DFT results

Task: estimate the optB88-vdW//rev-vdW-DF2 result for the cubic CoSi2 (331) surface in Fm-3m (outer planes as cut: Co/Si/Si/Co at depths of 0.0/0.3/0.9/1.2 Å) (remark: not checked against measurements).
Answer: work function Φ 4.82 eV
In experiments on CoSi2 (Fm-3m), the work function is 4.4 eV (approximate mid-value of reported values).

Task: estimate the GGA-PBEsol result for a one-atom-thick Ta film lattice-matched to Mo(110) (remark: the added element's arrangement is assumed).
Answer: work function Φ 4.87 eV

Task: estimate the optB88-vdW//rev-vdW-DF2 result for the orthorhombic ZrSi2 (010) surface in Cmcm (outer planes as cut: Si/Si/Zr/Si2 at depths of 0.0/1.6/2.3/4.5 Å, axes: 3.7 × 14.8 × 3.7 Å) (remark: not checked against measurements).
Answer: work function Φ 5.31 eV
In experiments on ZrSi2 (Cmcm), the work function is 3.95 eV.

Q: What does optB88-vdW//rev-vdW-DF2 give for the hexagonal VSi2 (20-21) surface in P6_222 (outer planes as cut: VSi2/V/Si2/Si at depths of 0.0/0.6/0.7/1.2 Å) (remark: not checked against measurements)?
A: The work function Φ is 4.65 eV.
When VSi2 (P6222) is measured, the work function is 3.2 eV (298 K).

Q: What does optB88-vdW//rev-vdW-DF2 give for the orthorhombic PtSi (201) surface in Pnma (outer planes as cut: Si/Pt/Pt/Si at depths of 0.0/0.1/1.1/1.2 Å, axes: 5.7 × 3.6 × 6.0 Å) (remark: not checked against measurements)?
A: The work function Φ is 5.32 eV.
When PtSi (Pnma) is measured, the work function is 5.4 eV (300 K).

Task: estimate the r2SCAN+rVV10 on rescaled PBEsol geometries result for the (4 3 -1) face of MoSi2 (C11b structure, unreconstructed, vicinal to (110), lowest-energy edge termination in PBEsol at midway chemical potentials, whose least coordinated atom is Si with 5 neighbours, stoichiometric) (remark: not checked against measurements).
Answer: work function Φ 4.30 eV

Task: estimate the r²SCAN result for the trigonal Al3Ni2 (0001) surface in P-3m1 (D513 structure, 19.4 Å slab, relaxed in the 1×1 cell, cut between atomic planes 1.44 Å apart, with Al outermost on both sides).
Answer: work function Φ 4.33 eV

Q: What does GGA-PBEsol give for the (6 -1 1) surface of NiAl in Pm-3m (unreconstructed, vicinal to Al-ended (100), lowest-energy edge termination in PBEsol at midway chemical potentials, whose least coordinated atom is Al with 7 neighbours, with 1 fewer Al atom per period than the crystal and its terraces would have) (remark: not checked against measurements)?
A: The work function Φ is 4.17 eV.

Task: estimate the RPBE on rescaled PBEsol geometries result for the (3 3 -2) face of cubic Ta in Im-3m (miscut from (110), without reconstruction) (remark: not checked against measurements).
Answer: work function Φ 3.79 eV

Q: What does r2SCAN+rVV10 give for bare tetragonal W2N(001), of the β-Mo2N type (remark: the surface is metastable, as it has a lower form)?
A: The work function Φ is 3.88 eV.

Q: What does RPBE//rev-vdW-DF2 give for the hexagonal Ti5Si3 (10-11) surface in P6_3/mcm (outer planes as cut: Ti/Si/Ti2/Si at depths of 0.0/0.1/0.7/1.2 Å) (remark: not checked against measurements)?
A: The work function Φ is 3.54 eV.
Measurements on Ti5Si3 (P63/mcm) find a work function of 3.71 eV.

Q: What does optB88-vdW//rev-vdW-DF2 give for the (211) surface of NbAl3 in I4/mmm (outer planes as cut: Al/Al/Al/Nb at depths of 0.0/0.4/0.8/1.3 Å, axes: 3.8 × 3.8 × 8.6 Å) (remark: not checked against measurements)?
A: The work function Φ is 4.31 eV.

Q: What does rev-vdW-DF2 give for the cubic Al2Pt (210) surface in Fm-3m (outer planes as cut: Al2/Pt/Al2/Pt at depths of 0.0/0.7/1.3/2.0 Å) (remark: not checked against measurements)?
A: The work function Φ is 4.41 eV.

Task: estimate the GGA-PBEsol result for a one-atom-thick Rh film lattice-matched to Cu(111) (remark: the added element's arrangement is assumed).
Answer: work function Φ 5.51 eV

Q: What does optB88-vdW//rev-vdW-DF2 give for the orthorhombic Rh2Si (001) surface in Pnma (outer planes as cut: Si/Rh/Rh/Si at depths of 0.0/0.3/1.3/1.6 Å, axes: 5.5 × 3.9 × 7.4 Å) (remark: not checked against measurements)?
A: The work function Φ is 4.92 eV.

Task: estimate the LDA on rescaled PBEsol geometries result for the NiSi2 (335) surface (fluorite-type, no reconstruction, stepped surface with (111) terraces ending in a full Si-Ni-Si layer, edge termination ranked second in stability by PBEsol at the midpoint of the chemical potential range, minimum coordination number 5 (on Si), 1 extra Si atom per period with respect to the crystal and its terraces) (remark: not checked against measurements).
Answer: work function Φ 4.78 eV

Q: What does rev-vdW-DF2 give for the hexagonal Pd2Si (10-11) surface in P-62m (outer planes as cut: Pd/Pd/Pd/Pd at depths of 0.0/0.5/0.8/1.1 Å) (remark: not checked against measurements)?
A: The work function Φ is 4.77 eV.
In the lab, Pd2Si (P-62m) shows a work function of 5.1 eV (approximate mid-value of reported values).

Task: estimate the rev-vdW-DF2 result for the orthorhombic Ni2Si (110) surface in Pnma (outer planes as cut: Ni/Ni/Ni/Ni at depths of 0.0/0.4/0.6/1.0 Å, axes: 5.0 × 3.7 × 7.0 Å) (remark: not checked against measurements).
Answer: work function Φ 4.84 eV
In experiments on Ni2Si (Pnma), the work function is 4.94 eV.

Task: estimate the RPBE//rev-vdW-DF2 result for the (103) surface of Pt2Si in I4/mmm (outer planes as cut: Pt/Si/Pt/Pt at depths of 0.0/0.4/0.9/1.8 Å, axes: 4.0 × 4.0 × 6.0 Å) (remark: not checked against measurements).
Answer: work function Φ 4.88 eV
As measured, Pt2Si (I4/mmm) has a work function of 5.6 eV (approximate mid-value of reported values).

Q: What does GGA-PBEsol give for Ti-doped Rh(111) with 0.25 ML Ti substituted in the surface layer (remark: the added element's arrangement is assumed)?
A: The work function Φ is 5.05 eV.

Q: What does r2SCAN+rVV10 give for Si-doped Ir(111) with 0.25 ML Si substituted in the surface layer (remark: the added element's arrangement is assumed)?
A: The work function Φ is 5.41 eV.

Task: estimate the RPBE on rescaled PBEsol geometries result for the cubic Al (701) surface in Fm-3m (miscut from (100), without reconstruction) (remark: not checked against measurements).
Answer: work function Φ 4.15 eV
Measurements on Al (α-Al, fcc, Fm-3m) find a work function of 4.28 eV.

Q: What does LDA on rescaled PBEsol geometries give for the (2-1-10) surface of Ru in P63/mmc (unreconstructed, terrace ending in a close pair of planes, vicinal to (10-10), lowest-energy edge termination in PBEsol, whose least coordinated atom is Ru with 7 neighbours) (remark: not checked against measurements)?
A: The work function Φ is 4.76 eV.
Experiment gives Ru (hcp, P63/mmc) a work function of 4.71 eV (298 K).

Task: estimate the optB88-vdW//rev-vdW-DF2 result for the tetragonal TaAl3 (103) surface in I4/mmm (outer planes as cut: Al/Al/Al/Ta at depths of 0.0/0.6/1.1/1.7 Å, axes: 3.8 × 3.8 × 8.6 Å) (remark: not checked against measurements).
Answer: work function Φ 4.03 eV
Measurements on TaAl3 (phase not stated) find a work function of 3 eV (1500 K, approximate).

Q: What does rev-vdW-DF2 give for the (010) surface of ScSi in Cmcm (outer planes as cut: Sc/Si/Si/Sc at depths of 0.0/0.6/2.2/2.7 Å, axes: 4.0 × 9.9 × 3.7 Å) (remark: not checked against measurements)?
A: The work function Φ is 2.98 eV.

Task: estimate the r2SCAN+rVV10//rev-vdW-DF2 result for the hexagonal NbSi2 (11-20) surface in P6_422 (outer planes as cut: Si2/Nb2Si2/NbSi2/Si2 at depths of 0.0/0.1/1.3/2.4 Å) (remark: not checked against measurements).
Answer: work function Φ 4.22 eV
Experimentally, NbSi2 (P6222) has a work function of 4.18 eV (298 K).

Q: What does r2SCAN+rVV10//rev-vdW-DF2 give for the orthorhombic IrSi (201) surface in Pnma (outer planes as cut: Si/Ir/IrSi/IrSi at depths of 0.0/0.4/0.6/1.6 Å, axes: 5.6 × 3.3 × 6.3 Å) (remark: not checked against measurements)?
A: The work function Φ is 4.86 eV.
In the lab, IrSi (Pnma) shows a work function of 5.08 eV (photoemission in UHV).

Task: estimate the optB88-vdW//rev-vdW-DF2 result for the tetragonal TiAl3 (213) surface in I4/mmm (outer planes as cut: Al/Al/Al/Ti at depths of 0.0/0.4/0.7/1.1 Å, axes: 3.8 × 3.8 × 8.6 Å) (remark: not checked against measurements).
Answer: work function Φ 4.33 eV

Task: estimate the r2SCAN+rVV10//rev-vdW-DF2 result for the monoclinic AlCu (110) surface in C2/m (outer planes as cut: Cu/Al/Al/Al at depths of 0.0/0.5/0.9/1.4 Å, axes: 12.1 × 4.1 × 6.9 Å) (remark: not checked against measurements).
Answer: work function Φ 4.42 eV

Q: What does rev-vdW-DF2 give for the tetragonal Mo5Si3 (101) surface in I4/mcm (outer planes as cut: Mo/Si/Mo/MoSi at depths of 0.0/0.4/0.6/0.8 Å, axes: 9.7 × 9.7 × 4.9 Å) (remark: not checked against measurements)?
A: The work function Φ is 4.68 eV.

Task: estimate the LDA on rescaled PBEsol geometries result for the (221) surface of Al3Sc (L12 structure, unreconstructed, vicinal to (111), lowest-energy edge termination in PBEsol at midway chemical potentials, whose least coordinated atom is Sc with 7 neighbours, with 0.33 more Sc atoms per period than the crystal and its terraces would have) (remark: not checked against measurements).
Answer: work function Φ 4.12 eV

Q: What does RPBE//rev-vdW-DF2 give for the orthorhombic RhSi (111) surface in Pnma (outer planes as cut: Rh/Si/Rh/Si at depths of 0.0/0.8/1.0/1.1 Å, axes: 5.6 × 3.1 × 6.4 Å) (remark: not checked against measurements)?
A: The work function Φ is 4.40 eV.